* ordered Cd0.25Zn0.75Te (P-4m2, #115), neutral H interstitial defect (H_i), 32 atoms per supercell: HSE06 (remark: doubtful: a missing or small moment may come from starting with too little spin, or none) computed maximum gap around the Fermi energy 1.239 eV, computed gap between the highest occupied and lowest unoccupied levels 0.000 eV
* CrPS4 (C2/m, #12), P-site Sb (Sb_P), 1 of 6 replaced: rVV10 computed maximum gap around the Fermi energy 0.383 eV, computed gap between the highest occupied and lowest unoccupied levels 0.383 eV; vs measured: undoped CrPS4 (C2/m): optical gap = 1.4 eV (optical absorption edge)
* Sr5Cu2O8 (I4/mmm): r2SCAN+D4 computed maximum gap around the Fermi energy 0.834 eV, computed gap between the highest occupied and lowest unoccupied levels 0.834 eV
* Cs2LiRhCl6 (P-3m1), neutral O interstitial, 30-atom cell: HSE06 computed maximum gap around the Fermi energy 3.372 eV, computed gap between the highest occupied and lowest unoccupied levels 3.372 eV
* Zn2HgPbTe4 (Pmm2, #25): vdW-DF3-opt2 computed maximum gap around the Fermi energy 0.518 eV, computed gap between the highest occupied and lowest unoccupied levels 0.518 eV
* Tl3BS3 (P21/m): CAM-B3LYP computed maximum gap around the Fermi energy 3.894 eV, computed gap between the highest occupied and lowest unoccupied levels 3.894 eV
* ordered Hg0.25Zn0.75S (Pmn2_1, #31): HSE06 computed maximum gap around the Fermi energy 2.391 eV, computed gap between the highest occupied and lowest unoccupied levels 2.391 eV
* Al2GaScO6 (P-3m1, #164), O-site Cl (Cl_O) (next to 1 Al and 3 Ga), with 4.17% chlorine: PBEsol computed maximum gap around the Fermi energy 3.019 eV, computed gap between the highest occupied and lowest unoccupied levels 0.000 eV
* Mg2CdZnTe4 (Cm), As substituting for Te (next to 2 Cd, 1 Mg and 1 Zn), 1 in 16: PBEsol computed maximum gap around the Fermi energy 1.220 eV, computed gap between the highest occupied and lowest unoccupied levels 0.000 eV
* MgS (Pmmn, #59): GW (G₀W₀@r2SCAN) computed maximum gap around the Fermi energy 5.109 eV, computed gap between the highest occupied and lowest unoccupied levels 5.109 eV
* Sn2CdI6 (C2/m, #12), neutral I self-interstitial (I_i), 27 atoms per supercell: rVV10 (remark: doubtful: the cell, or its vacuum, may be too small for this result) computed maximum gap around the Fermi energy 0.347 eV, computed gap between the highest occupied and lowest unoccupied levels 0.000 eV
* Hf3Si3N8 (C2, #5): PBEsol computed maximum gap around the Fermi energy 1.729 eV, computed gap between the highest occupied and lowest unoccupied levels 1.729 eV
* In3Ga2Al3As8 (Cm), neutral Al vacancy (site 3 of 3), 48-atom cell: r2SCAN computed maximum gap around the Fermi energy 0.390 eV, computed gap between the highest occupied and lowest unoccupied levels 0.000 eV
* CaF2 (P-62m, #189), neutral vacant F site (Va_F) (11-fold site), 54 atoms per supercell: PBEsol computed maximum gap around the Fermi energy 5.455 eV, computed gap between the highest occupied and lowest unoccupied levels 0.952 eV; vs measured: undoped CaF2 (Fm-3m): band gap = 11.92 eV
* GaInAg2O4 (P-3m1, #164), O-site Se (Se_O) (next to 1 Ag and 3 Ga), 1 of 16 replaced: HSE06 computed maximum gap around the Fermi energy 1.726 eV, computed gap between the highest occupied and lowest unoccupied levels 1.726 eV
* SrIn2SnO6 (R3), neutral In vacancy (site 2 of 2), 40-atom cell: HSE06 computed maximum gap around the Fermi energy 2.123 eV, computed gap between the highest occupied and lowest unoccupied levels 0.374 eV, total spin moment m_s of the cell 3 Bohr magnetons, maximum local spin moment 0.392 Bohr magnetons